Calculated properties

Within r²SCAN+D3(BJ), C4H16Cl4FeN2 [P21/c] (under 2 GPa) is found to have a V/N of 10 Å³ per atom. Experiment gives C4H16Cl4FeN2 (P21/c) at ambient pressure a volume of 11.92 Å³/atom (173 K, diffraction).
C54 TiGe2 [Fddd] (+1% biaxial strain in the (010) plane) was studied in HSE06, where its V/N equals 16 Å³ per atom. Experiment gives unstrained TiGe2 (Fddd) a volume of 15.97 Å³/atom (diffraction).
Within r2SCAN, Sr3SiO [Imma] (-0.5% (100) biaxial strain) is found to have a V/N of 26 Å³ per atom. Measurements on unstrained Sr3SiO (Pnma) find a volume of 25.54 Å³/atom (diffraction).
Mn2CoPt2Pd3 [Amm2] was studied in PET-OMat-S (machine-learned potential), where its V/N equals 15 Å³ per atom.
Within PBEsol, Hf2Pt2Co2ZnGa [P-4m2] (+1.5% axial strain in the [110] direction) is found to have a V/N of 15 Å³ per atom.
Ir2Co [C2/m] was studied in PET-OMat-S (machine-learned potential), where its V/N equals 13 Å³ per atom.
VS [I41md] was studied in MACE-MPA-0 (machine-learned potential), where its V/N equals 13 Å³ per atom. When VS (P63/mmc) is measured, the volume is 14.21 Å³/atom (diffraction).
MnCo3 [P63/mmc] was studied in HSE06, where its V/N equals 13 Å³ per atom.
Within LDA, Pd2AgSb [P4/mmm] is found to have a V/N of 16 Å³ per atom.
Within PBEsol, TlSeS [P21/c] is found to have a V/N of 28 Å³ per atom.
Within LDA, Sc2Ru3Co [R-3m] (+1% axial strain in the [0001] direction) is found to have a V/N of 15 Å³ per atom.
Lu3ScGe4 [Cm] (+1% (010) biaxial strain) was studied in MACE-MPA-0 (machine-learned potential), where its V/N equals 21 Å³ per atom.
Ta2Nb2CN3 [Cm] (-2% axial strain in the [100] direction) was studied in PBEsol, where its V/N equals 10 Å³ per atom.
V6CrGe [Pm-3] was studied in r2SCAN, where its V/N equals 13 Å³ per atom.
Within r2SCAN, Li14Mn2O9 [P-3] (+2% (0001) biaxial strain) is found to have a V/N of 10 Å³ per atom.
Within HSE06, Hf2ZrO [Cc] (-0.5% biaxial strain in the (001) plane) is found to have a V/N of 17 Å³ per atom.
InGaAlTe3 [Cm] (+0.8% (001) biaxial strain) was studied in HSE06+D3, where its V/N equals 33 Å³ per atom.
zinc-blende silicon carbide was studied in MACE-MPA-0 (machine-learned potential), where its V/N equals 11 Å³ per atom. Measurements on SiC (F-43m) find a volume of 10.35 Å³/atom (diffraction).
iridium tetrafluoride (IrF4) [Fdd2] (under 5 GPa) was studied in PBEsol, where its V/N equals 12 Å³ per atom.
Within PBEsol, Cr3RuAl4 [P4/mmm] is found to have a V/N of 14 Å³ per atom.
Mg4Pt2PdIn [R-3m] was studied in HISS, where its V/N equals 17 Å³ per atom.
Within r2SCAN, NaMoIn2F6 [I4/mmm] is found to have a V/N of 16 Å³ per atom.
Within r2SCAN, LuAuAg [I4mm] is found to have a V/N of 20 Å³ per atom.
Cs2PtI6 [Fm-3m] (-0.75% biaxial strain in the (111) plane) was studied in PET-MAD-S 1.6 (machine-learned potential), where its V/N equals 42 Å³ per atom. When unstrained Cs2PtI6 (Fm-3m) is measured, the volume is 38.59 Å³/atom (diffraction).
Within GFN1-xTB (tight binding), Bi3SbSeTe5 [Pm] (-0.5% (001) biaxial strain) is found to have a V/N of 29 Å³ per atom.
Within BEEF-vdW, BiInOS2 [P4/nmm] is found to have a V/N of 21 Å³ per atom.
4Hb-tantalum diselenide [P63/mmc] (-0.8% axial strain in the [11-20] direction) was studied in r²SCAN+D3(BJ), where its V/N equals 22 Å³ per atom. As measured, unstrained TaSe2 (P63/mmc) has a volume of 21.67 Å³/atom (diffraction).
Au5PbGe [P4/mmm] was studied in HSE06, where its V/N equals 20 Å³ per atom.
Within SG4, CsCl-type RhIn [Pm-3m] is found to have a V/N of 16 Å³ per atom. As measured, RhIn (Pm-3m) has a volume of 16.32 Å³/atom (diffraction).
ordered CuIn0.5Al0.5SSe [P1] (under 1.5 GPa) was studied in PET-OMAD-S+D3(BJ) (machine-learned potential), where its V/N equals 20 Å³ per atom.
C3F6 [P-1] was studied in r²SCAN+D4, where its V/N equals 12 Å³ per atom.
VCd12 [Im-3] was studied in MACE-MPA-0 (machine-learned potential), where its V/N equals 23 Å³ per atom.